rhombohedral TiBaO3, +1% biaxial strain in the (10-10) plane
functional: PBEsol
lowest optical phonon frequency at Γ (imaginary shown as negative): 146.4 cm^-1
average κL at 300 K: 5.628 W/mK
in-plane (⊥ c) lattice thermal conductivity at 300 K: 5.803 W/mK
c-axis κ_lat at 300 K: 5.279 W/mK
mean phonon thermal conductivity κph at 300 K, excluding phonon-isotope scattering: 5.648 W/mK
experiment: unstrained TiBaO3 (P4mm): thermal conductivity = 0.048 W/(cm K) (polycrystal, 300 K), thermal conductivity = 4.2 W/(m K) (single crystal, in the basal plane, 295 K, scanning thermal microscopy), thermal conductivity = 2.6 W/(m K) (single crystal, along c, 295 K, frequency-domain thermoreflectance)

NaCl-type InP, -2.25% uniaxial strain along [111]
functional: HSE06
lowest optical phonon frequency at Γ (imaginary shown as negative): 154.3 cm^-1

Zn4Mg3Te7 [R3m]
functional: r2SCAN
lowest optical phonon frequency at Γ (imaginary shown as negative): 19.81 cm^-1
mean electronic dielectric constant ε∞: 6.518
mean long-wavelength refractive index: 2.553

IrPS [P213], +3.6% uniaxial strain along [001]
functional: SevenNet-0 (machine-learned potential)
lowest optical phonon frequency at Γ (imaginary shown as negative): 72.84 cm^-1

HfSiO4 [I41/amd], +0.5% uniaxial strain along [001]
functional: HSE06
lowest optical phonon frequency at Γ (imaginary shown as negative): 151.8 cm^-1

VK2Br3F [Immm], on the lattice of K2VCl3F
functional: HSE06
lowest optical phonon frequency at Γ (imaginary shown as negative): 43.74 cm^-1

B3PAsSb [P3m1], -2.25% biaxial strain in the (0001) plane, other dimensions held
functional: PBEsol
lowest optical phonon frequency at Γ (imaginary shown as negative): 101.6 cm^-1

MgCd3S2Te2 [R3m]
functional: PBEsol
lowest optical phonon frequency at Γ (imaginary shown as negative): 23.32 cm^-1
in-plane (⊥ c) lattice thermal conductivity at 300 K: 3.572 W/mK

Ta5Zr [Cmmm], on the lattice of Ta5Nb
functional: HSE06
lowest optical phonon frequency at Γ (imaginary shown as negative): 12.45 cm^-1

Ba2InAlO5 [Imma]
functional: MACE-MPA-0 (machine-learned potential)
lowest optical phonon frequency at Γ (imaginary shown as negative): 73.12 cm^-1

SnHgCu2S4 [I-42m], -1% uniaxial strain along [110]
functional: PET-OMat-S (machine-learned potential)
lowest optical phonon frequency at Γ (imaginary shown as negative): 43.81 cm^-1

PtCu2 [Fm-3m], on the lattice of PtAl2
functional: LDA
lowest optical phonon frequency at Γ (imaginary shown as negative): 139.3 cm^-1

CaSn2 [P-3m1], +3% uniaxial strain along [11-20]
functional: LDA
lowest optical phonon frequency at Γ (imaginary shown as negative): 138.0 cm^-1

ZnAu2SiS4 [I-42m]
functional: r2SCAN
lowest optical phonon frequency at Γ (imaginary shown as negative): -58.54 cm^-1

La2Y2Pt2O [I4/mmm]
functional: SevenNet-l3i5 (machine-learned potential)
lowest optical phonon frequency at Γ (imaginary shown as negative): -35.74 cm^-1

Al4NP3 [Amm2]
functional: r2SCAN
lowest optical phonon frequency at Γ (imaginary shown as negative): 110.4 cm^-1